| Crystal | Symmetry | Theory | Result | observed |
|---|---|---|---|---|
| ErPdSb | F-43m, #216 | HSE06+D3 | ΔEf -1.37 eV per atom | - |
| Ni2MnIn | Fm-3m | BLYP | V/N 14.6 A^3/atom | volume 13.96 Å³/atom (diffraction) |
| K2Ca(CO3)2 | R-3m | RPBE | ΔEf -1.90 eV per atom | - |
| CaZn2P2 | P-3m1, #164 | vdW-DF2 | V/N 20.8 A^3/atom | volume 19.31 Å³/atom (diffraction) |